ordered InP0.2As0.8 (I-4m2), -1.2% biaxial strain in the (001) plane by DFT-HSE06 (remark: doubtful: the k-mesh, or the interpolation on it, may be too coarse) → computed lowest direct bandgap 0.610 eV
YAP (AlYO3), -0.8% biaxial strain in the (001) plane by DFT-PBEsol → wavenumber of the lowest-lying optical phonon at the Brillouin zone centre (negative if imaginary) 129.2 cm^-1, orientationally averaged electronic relative permittivity εr,∞ 4.163, polarization-averaged long-wavelength refractive index 2.040 [experimental value: unstrained AlYO3 (Pnma): refractive index = 1.95; unstrained AlYO3 (orthorhombic distorted perovskite (Pbnm), Pnma): electronic permittivity = 3.625 (single crystal, along b, 300 K, spectroscopic ellipsometry)]
SnHg2SiAs4 (I-4) by DFT-r2SCAN → enthalpy of formation 0.0 eV per atom
AlBN2 (Pc) by GW (G₀W₀@HSE06) → computed lowest direct bandgap 5.035 eV
VBaO2H (P4/mmm) by SOGGA (remark: without LO-TO splitting) → maximum zone-center phonon frequency (no LO-TO splitting) 967 cm^-1
PdHf2N (P63/mmc) by DFT-HSE06 → computed bandgap 0.0 eV
ordered Ba0.5Ca0.5 (P4/mmm) by MS1 → average volume per atom 56 Å3/atom
Pb2CdSnTe4 (R-3m) by DFT-PBEsol (remark: doubtful: the gap is so narrow that the bands may be crossed or inverted) → computed bandgap 0.1 eV